Simulation summary

With r²SCAN+rVV10, we obtain for a cubic CaMg3O4(110) slab in Pm-3m, no. 221 a surface energy of 1.3 J/m². Calculations on an orthorhombic SeTe3Zn4(010) slab in Pmm2, no. 25 with HSE06, as a correction to r²SCAN+rVV10 yield an ionisation energy by HSE06 of 5.60 eV and an electron affinity by HSE06 at the most stable face of 3.49 eV. Calculations on triclinic Cd8RhTe12Zn3 in P1, no. 1 with r²SCAN+rVV10 yield a bulk modulus of 46 GPa. With r2SCAN, we obtain for hexagonal Bi2Lu6W in P-62m, no. 189 a shear modulus of 40 GPa and a Young's modulus of 99 GPa. With HSE06, we obtain for rhombohedral Cr16NbO88Ta15 in R3m, no. 160 a calculated band gap with spin-orbit coupling of 3.08 eV. With r²SCAN+rVV10, we obtain for rhombohedral Hf3Li4S8 in R-3m, no. 166 a bulk modulus of 52 GPa. Calculations on a tetragonal AgAlAu5(112) slab in P4/mmm, no. 123 with r2SCAN yield a work function of 4.9 eV. With r2SCAN, we obtain for an orthorhombic C2Ni3Ta6V3(101) slab in Imm2, no. 44 an adsorption energy of H by r2SCAN of -1.223 eV. Calculations on tetragonal AsNiOSc in P4/nmm, no. 129 with r2SCAN yield a bulk modulus of 107 GPa. Calculations on cubic InOPr3 in Pm-3m, no. 221 with r2SCAN yield a density of 7.27 g/cm³, an energy above competing phases of -78 meV/atom and a states at Fermi level of 0.46 per eV per atom. Calculations on orthorhombic ScNbO4 (scandium orthoniobate) in Cmc2_1, no. 36 with HSE06 yield a calculated band gap of 4.6 eV. Measurements on ScNbO4 (monoclinic wolframite-type, P2/c) find a band gap of 4.8 eV (powder, UV-vis diffuse reflectance). With r2SCAN, we obtain for B at infinite dilution in δ′-niobium(III) nitride a heat of solution of B on N's site of -0.04 eV, a heat of solution of B on N's site at saturation of 1.13 eV and a change of volume by one atom of B on N's site of 2.5 Å³. Calculations on a tetragonal FeO6SbTi(110) slab in P4_2nm, no. 102 with r²SCAN+U yield an adsorption energy of CO on a metal or metalloid ion of -0.55 eV. With r2SCAN, we obtain for zincblende magnesium monosulfide an electrons' distance to the next band at their edge of 4.44 eV, a holes' least distance to the next band, among the states near their edge of 0.00 eV, a hole mass in the lightest direction of 1.58 mₑ, a hole mass in the heaviest direction of 1.58 mₑ, a distance from the holes' edge to the other spin's of 0.00 eV and a holes' distance to the next band at their edge of 0.00 eV. With G0W0@r²SCAN (with r²SCAN's spin-orbit coupling added), we obtain for cubic PRb3Se4 in I-43m, no. 217 a calculated least direct gap by G0W0 with spin-orbit coupling of 3.70 eV and a calculated excess of the least direct gap over the band gap by G0W0 with spin-orbit coupling of 0.00 eV. With r²SCAN+rVV10, we obtain for orthorhombic In3La7 in Immm, no. 71 an elongation of the equilibrium shape of 1.02, a flatness of the equilibrium shape of 1.049, a share of the equilibrium shape on its main form of face of 29 %, a mean surface energy of the equilibrium shape of 0.98 J/m², a formation energy of a 5 nm particle of -0.201 eV per atom and a sphericity of the equilibrium shape of 0.95. With HSE06, we obtain for BaZnAsF in P4/nmm a net moment of 0.0 μB per atom. With r2SCAN, we obtain for neutral V(O) in epsilon-bismuth sesquioxide (O-rich growth conditions) a defect formation energy of 3.3 eV. Calculations on tetragonal CuFe31Pd32 in I4/mmm, no. 139 with r2SCAN yield a volume of 14 Å³ per atom. Calculations on Ta2NbIr in Fm-3m with r2SCAN yield a shear modulus of 115 GPa and a Young's modulus of 299 GPa. With r²SCAN+rVV10, we obtain for tetragonal BeCu2GeTe4 in I-42m, no. 121 a volume of 25 Å³ per atom. Calculations on a rhombohedral Co2Ga4Mn(01-12) slab in R-3m, no. 166 with r2SCAN yield a surface energy of 1.5 J/m². With r²SCAN, against HSE06's band edges, we obtain for Ir(Si) in tetragonal BeMgP4Si2 in I-4, no. 82 a defect's donor level, below the conduction-band bottom of 0.98 eV, a defect's acceptor level, above the valence-band top of 1.55 eV, a defect's deepest level, from the nearer band edge of 0.98 eV, a peak of the defect's emission of 0.80 eV and a defect's classical barrier to capture of 0.86 eV. With a fit to the RPA's screening (on r²SCAN's bands), we obtain for Li4C3 in C2/m an inverse range of the screening of 1.24 Å⁻¹. With an optimally tuned hybrid (PBE-based, with a spin-orbit correction), we obtain for Sb4Se3S3 in Pmc21 a calculated excess of the least direct gap over the band gap, by the optimally tuned hybrid of 0.10 eV. With r2SCAN, we obtain for orthorhombic AuV5 in Cmmm, no. 65 a calculated band gap of 0.0 eV. Calculations on a rhombohedral N3O2Zr8(01-12) slab in R-3m, no. 166 with r2SCAN yield a surface energy of 1.5 J/m². Calculations on rhombohedral Sn2O3 (ditin trioxide) in R-3, no. 148 with r2SCAN yield an electronic permittivity by r2SCAN of 4.43. With r2SCAN, we obtain for monoclinic CN2Zr8 in C2/m, no. 12 an energy of formation of -0.9 eV per atom. With r²SCAN+rVV10, we obtain for tetragonal GeNbY in P4/nmm, no. 129 an energy of formation of -0.8 eV per atom. With a search for hops corrected in HSE06 (with a learned potential, which alone relaxed some or all structures), we obtain for ilmenite-type nickel titanium trioxide (ion: Cu, by: interstitial, directions: 1) a migration barrier for interstitial Cu along the easiest path, by HSE06 of 1.552 eV. With r²SCAN+rVV10, we obtain for monoclinic Ag2In2Se6Si in Cc, no. 9 a density of 5.57 g/cm³, an energy above competing phases of -19 meV/atom and a cohesive energy of 3.48 eV/atom. As measured, it has a density of 5.5941 g/cm³ (monoclinic, calculated from X-ray cell).